Within SCAN, Mn (Im-3m) is found to have a DOS within ~0.4 eV of E_F of 1.702 states/eV per atom.
La2SeSF2 (P2_1/m) ((2,2) superlattice) was studied in SevenNet-l3i5 (machine-learned potential), where its B_0 equals 90 GPa.
Within vdW-DF2, Hf2ZrScNb4 (Cmm2) ((2,2) superlattice) is found to have an E_f of 0.09 eV/atom.
Within DFT (r2SCAN), tetragonal AIS is found to have a V/N of 24.6 Å³/atom. In the lab, AgInS2 (I-42d) shows a volume of 24.16 Å³/atom (diffraction).
Within vdW-DF3-opt1, Ba2La4FeCo (R3m) (1 + 1 superlattice) is found to have a calculated energy gap of 0.00 eV.
Within hybrid DFT (HSE06), MgCdScN (P2/m) ((1,1) superlattice) is found to have a calculated energy gap of 0.00 eV.
Within DFT-PBEsol, Ta3Ti3Ge2 (R32) (1 + 1 superlattice) is found to have an E_f of -0.33 eV/atom.
Within DFT-PBEsol, Zn2Cd2SeTe3 (R3m) ((4,4) superlattice) is found to have a V/N of 29.5 Å³/atom.
NbMnNi2 (I4/mmm) was studied in WC, where its net magnetic moment μ equals 0.60 Bohr magnetons per atom.
Cr3Sn (Pm-3n) was studied in rVV10, where its calculated energy gap equals 0.00 eV.
Within HSE06+D3(BJ), HfTiZr2S2Se6 (Pm) ((1,1) superlattice) is found to have a calculated energy gap of 0.88 eV.
Within DFT (LDA), Ga2PSb (C2/m) is found to have a DOS within ~0.4 eV of E_F of 0.410 states/eV per atom.
Within HSE06+BSE, scheelite-type strontium molybdate(VI) is found to have a binding energy of the first direct exciton of 1.750 eV, a lowest bright exciton energy of 3.813 eV and a refractive index n at 589 nm with electron-hole interaction of 2.025. Measurements on it find a refractive index of 1.94 (scheelite, single crystal).
Within DFT (LDA), HfNbMn2 (P4/mmm) is found to have a DOS within ~0.4 eV of E_F of 0.880 states/eV per atom and a largest atomic spin magnetic moment of 0.000 μ_B.
Within DFT-PBEsol, PdPt2NiSi2 (P3m1) is found to have an E_f of -0.64 eV/atom.
Heusler FeCo2Ge (Fm-3m) was studied in PET-OMat-S (machine-learned potential), where its Hill-averaged shear modulus G_H equals 62.95 GPa, its Hill Young's modulus E_H equals 167.9 GPa, its second-order elastic constant C11 equals 208.8 GPa, its second-order elastic constant C12 equals 147.4 GPa, its second-order elastic constant C44 equals 101.3 GPa and its ν (Hill average) equals 0.333.
CsRbCaMgSb2 (Pmm2) (1 + 1 superlattice) was studied in DFT-PBEsol, where its V/N equals 37.5 Å³/atom.
SrCaAg2AsP (P3m1) ((1,1) superlattice) was studied in DFT (r2SCAN), where its effective mass of electrons equals 0.04 m_e.
LiLaCu2P2 (P-3m1) was studied in hybrid DFT (HSE06), where its calculated energy gap equals 0.00 eV.
VIr3 (Pm-3m) was studied in AM05, where its DOS within ~0.4 eV of E_F equals 0.692 states/eV per atom.
Within DFT-PBEsol, ordered Mg0.5Cd0.5Te (Pmmn) ((2,2) superlattice) is found to have a reflectance R at λ = 589 nm of 41.11 %, a n(589 nm) of 4.463, an extinction coefficient at 589 nm of 0.684, a n(193 nm) of 1.160 and an extinction coefficient at 193 nm of 2.390.
Within hybrid DFT (HSE06), LaCo2BC (I4mm) (remark: doubtful: it includes the strain energy of another functional's geometry) is found to have an E_f of -0.10 eV/atom.
Nb6AlSb (Pm-3) ((1,1) superlattice) was studied in DFT (r2SCAN), where its E_f equals -0.28 eV/atom.
BaCa2Zn2CdIn (R3m) ((1,1) superlattice) was studied in r2SCAN+SOC, where its DOS within ~0.4 eV of E_F equals 0.612 states/eV per atom.
Within DFT (r2SCAN), CoSeS (Pmn21) is found to have a calculated energy gap of 0.00 eV.
La2AgAuO4 (P-1) ((1,1) superlattice) was studied in DFT (r2SCAN), where its V/N equals 18.3 Å³/atom.
Within sX-LDA, HfVSe4 (P-3m1) ((1,1) superlattice) is found to have a net magnetic moment μ of 0.17 Bohr magnetons per atom.
Within DFT-PBEsol, Zr2Cu2SnSiP2 (P-4m2) is found to have a DOS within ~0.4 eV of E_F of 0.202 states/eV per atom.
BaCaZrPbO6 (C2/m) (2 + 2 superlattice) was studied in DFT (r2SCAN), where its V/N equals 14.4 Å³/atom.
An ultrathin sheet of ZrSeHI (bilayer, 0° twist, Se atop H) was studied in HSE06+D3, where its calculated minimum vertical band gap equals 0.972 eV and its interlayer binding energy of the bilayer equals 0.237 J m⁻².
Within DFT (r2SCAN), ZnSnTe2 (R-3m) ((1,1) superlattice) is found to have a DOS within ~0.4 eV of E_F of 0.273 states/eV per atom.
A15 Mo3Ga (Pm-3n) was studied in r2SCAN+SOC, where its V/N equals 15.1 Å³/atom. In experiments on Mo3Ga (Pm-3n), the volume is 15.05 Å³/atom (2 K, diffraction).